| Formula | Space group | Case | Functional | Remark | Result | lab value |
|---|---|---|---|---|---|---|
| NbSiAs(100) slab | No. 129 | film 10.4 angstroms in thickness | DFT-PBEsol | - | work function 4.5 eV | - |
| Al4P3As | No. 38 | biaxially strained by -1% in the (001) plane | DFT-HSE06 | - | calculated widest gap near the Fermi level 1.929 eV; calculated gap between filled and empty levels 1.929 eV | - |
| Rb2KVF6 | No. 225 | - | RPBE | - | largest spin moment on one atom 1.514 μB | - |
| Mg2SnSiN4 | No. 82 | neutral Mg(i), 32-atom cell, chemical potentials of the pure elements | WC | doubtful: it includes the strain energy of another functional's geometry | defect formation energy 4.7 eV | - |
| Cs2CdCl2F2 | No. 139 | - | PBE0@PBE | - | calculated band gap 5.5 eV | - |
| Zr3Se4Te2 | P3m1 | neutral Se vacancy (site 3 of 4), 36-atom cell, from the pure elements | PET-MAD-S 1.6 (machine-learned potential) | doubtful: it includes the strain energy of another functional's geometry | defect formation energy 3.6 eV | - |
| ScCuS2(11-20) slab | No. 156 | film 5.6 angstroms in thickness | HSEsol | - | ionization potential 5.6 eV | - |
| rhombohedral CrCl3 | - | - | r²SCAN+rVV10 | - | largest spin moment on one atom 2.700 μB | ordered moment 2.86 μB (for Cr, at 5.5 K, by neutron diffraction, on a single crystal) |
| Y2Sc4AlN7 | No. 44 | - | PET-OMat-S (machine-learned potential) | - | energy of formation -1.7 eV per atom | - |
| Mn3Ge(0001) slab | No. 194 | film 4.2 angstroms in thickness | DFT-PBE | - | work function 4.6 eV | - |
| WMoS3Se | Cm | - | DFT-PBE | doubtful | mean electron mass 0.68 electron masses | - |
| NaSnN(11-20) slab | No. 186 | film 10.0 angstroms in thickness | DFT-r2SCAN | - | ionization potential 3.6 eV | - |